Calculations on orthorhombic Pd<sub>2</sub>Ni [Immm] with DFT (r2SCAN) yield a lattice constant a of 2.730 Å, a lattice constant b of 3.631 Å, a lattice constant c of 8.282 Å, a density of 10.99 g/cm³, a mean distance to the nearest neighbour of 2.629 Å and a shortest distance between two atoms of 2.629 Å.
With DFT (r2SCAN), we obtain for a neutral Pd-on-In antisite in Ba2Pd3In [R-3m] (24-atom cell) a mean outward shift of the defect site's first shell of neighbours of -0.001 Å and a largest shift of a host atom of 0.140 Å.
Calculations on a Nb<sub>Ca</sub> center in cubic calcium metasilicate perovskite (1 of 8 replaced) with DFT (r2SCAN) yield a net spin moment of the cell of 3 μB and a largest spin moment on one atom of 2.198 μB.
Calculations on a V<sub>O</sub>[0] center in rhombohedral La<sub>2</sub>FeZnO<sub>6</sub> [R-3] (40-atom host supercell) with r2SCAN+rVV10 yield a density of states within about 0.4 eV of the Fermi level of 0.090 states/eV per atom, a spin polarisation near the Fermi level of 81.20 %, a net spin moment of the cell of 18 μB and a largest spin moment on one atom of 3.815 μB.
Calculations on Pb2SSe [P4mm] with hybrid DFT (HSE06) yield a calculated widest gap near the Fermi level of 0.697 eV and a calculated gap between filled and empty levels of 0.697 eV. In the lab, PbS0.5Se0.5 (alloy, Fm-3m) shows a band gap of 0.33 eV (300 K).
Calculations on the (100) surface of FePt [C2/m] (8.6 Å film) with DFT (PBEsol) yield a mean distance to the nearest neighbour of 2.571 Å, a distance between the film's outermost nuclei of 6.522 Å and a shortest distance between two atoms of 2.561 Å.
With DFT (r2SCAN), we obtain for Ga substituting for As in Hf4Bi2SbAs [P-3m1] (1 in 4) a density of states within about 0.4 eV of the Fermi level of 0.382 states/eV per atom.
Calculations on a (110) film of YNiCu (about 9 Å thick (on the ordered crystal's own axes), with Au for the outermost Cu) with DFT (r2SCAN) yield a density of states within about 0.2 eV of the Fermi level of 0.626 states/eV per atom.
With rev-vdW-DF2, we obtain for the (101) surface of Nb2PdSi2 [P4/mbm] (12.7 Å film) a density of states within about 0.2 eV of the Fermi level of 0.630 states/eV per atom.
With DFT (r2SCAN), we obtain for an orthorhombic Sr<sub>5</sub>CaZn<sub>6</sub>(100) slab [Cmmm] (8.0 Å thick) a surface energy of 0.63 J/m2.
Calculations on a Na<sub>K</sub> center in cubic perovskite potassium tantalate (1 of 8 replaced) with DD-r2SCANH yield a calculated widest gap near the Fermi level of 4.212 eV and a calculated gap between filled and empty levels of 4.212 eV. Experimentally, KTaO3 (Pm-3m) has a band gap of 3.5 eV (n-type).
With r2SCAN+rVV10, we obtain for an Al<sub>Ga</sub> center in tetragonal Mg<sub>2</sub>Ir<sub>5</sub>GaB<sub>2</sub> [P4/mbm] (1 of 4 replaced) (remark: doubtful) a density of states within about 0.4 eV of the Fermi level of 0.267 states/eV per atom.
With DFT (r2SCAN), we obtain for a Sc<sub>i</sub>[0] center in monoclinic Sc<sub>5</sub>CO<sub>5</sub> [C2/m] (33-atom host supercell) a density of states within about 0.4 eV of the Fermi level of 0.238 states/eV per atom.
With DFT (r2SCAN), we obtain for tetragonal Ta<sub>3</sub>W<sub>2</sub>Fe [P4/mmm] a density of states within about 0.4 eV of the Fermi level of 0.656 states/eV per atom, a spin polarisation near the Fermi level of 19.28 % and a largest spin moment on one atom of 1.709 μB.
With DFT (PBEsol), we obtain for an orthorhombic Ba<sub>3</sub>GeO(100) slab [Pnma] (11.3 Å thick) a surface energy of 0.46 J/m2.
With DFT (PBEsol), we obtain for orthorhombic CaNb<sub>3</sub>O<sub>6</sub> [Immm] a density of states within about 0.4 eV of the Fermi level of 0.399 states/eV per atom.
Calculations on a tetragonal ScZr<sub>4</sub>Ru<sub>5</sub>(110) slab [P4/mmm] (9.1 Å thick) with DFT (r2SCAN) yield a work function of 4.24 eV.
Calculations on rhombohedral Ca<sub>4</sub>MgIn<sub>3</sub> [R-3m] with DFT (PBEsol) yield a bulk modulus of 36 GPa.
Calculations on a neutral Te vacancy in HgCdSTe [R3m] (28-atom cell, from the pure elements) with DFT (r2SCAN) (remark: doubtful) yield a formation energy of 1.32 eV.
Calculations on an O<sub>N</sub> center in tetragonal Ca<sub>2</sub>RhPdN [P4/mmm] (1 of 6 replaced) with DFT (r2SCAN) yield a substitution energy of -2.44 eV.
With rev-vdW-DF2, we obtain for monoclinic HfTaTeSSe<sub>2</sub> [C2/m] a density of states within about 0.4 eV of the Fermi level of 0.408 states/eV per atom and an energy of mixing from HfTaS2Se2 and HfTaTe2Se2 in the P2/m structure of 10.05 meV/atom.
With DFT (LDA), we obtain for CaCu2Si [R-3m] a lowest optical phonon at the zone centre (negative if imaginary) of 110.2 cm⁻¹.
Calculations on an Ir<sub>Co</sub> center in cubic ZrTaCo<sub>4</sub> [F-43m] (1 of 16 replaced) with HISS yield a density of states within about 0.4 eV of the Fermi level of 0.406 states/eV per atom, a spin polarisation near the Fermi level of 46.50 %, a net spin moment of the cell of 20 μB and a largest spin moment on one atom of 1.982 μB.
With hybrid DFT (HSE06), we obtain for rhombohedral K<sub>2</sub>SrSnBr<sub>6</sub> [R3] a formation energy of -1.74 eV/atom.
Calculations on monoclinic SbAsTe<sub>3</sub> [C2/m] with r2SCAN+D4 yield a calculated smallest direct gap of 0.386 eV.
With DFT (r2SCAN), we obtain for a Ga<sub>Si</sub> center in cubic LiNi<sub>2</sub>Si [Fm-3m] (1 of 8 replaced) a density of states within about 0.4 eV of the Fermi level of 0.535 states/eV per atom.
With DFT (PBEsol), we obtain for a tetragonal Sr<sub>2</sub>Cu<sub>2</sub>CoO<sub>2</sub>S<sub>2</sub>(100) slab [I4/mmm] (3.8 Å thick) a density of states within about 0.2 eV of the Fermi level of 0.548 states/eV per atom, a spin polarisation near the Fermi level of -85.17 % and a largest spin moment on one atom of 2.085 μB.
Calculations on monoclinic HfZr<sub>5</sub>TiN<sub>7</sub> [Cm] with v2-sregTM yield a density of states within about 0.4 eV of the Fermi level of 0.349 states/eV per atom.
With vdW-DF2, we obtain for a tetragonal Cu<sub>8</sub>P(100) slab [I4/mmm] (3.8 Å thick) (remark: doubtful: it includes the strain energy of another functional's geometry) a surface energy of 1.25 J/m2.
Calculations on a neutral Pt vacancy (site 1 of 4) in YPt9Ga2 [P4/mmm] (24-atom cell, from the pure elements) with PET-OMAD-S (machine-learned potential) yield a formation energy of 1.51 eV.
Calculations on a hexagonal Zr<sub>3</sub>In(0001) slab [P6<sub>3</sub>/mmc] (10.3 Å thick) with hybrid DFT (HSE06) (remark: doubtful: it includes the strain energy of another functional's geometry) yield a surface energy of 1.73 J/m2.
With DFT (PBEsol), we obtain for the (101) surface of LiBiF4 [I41/a] (9.6 Å film) a surface energy of 0.56 J/m2.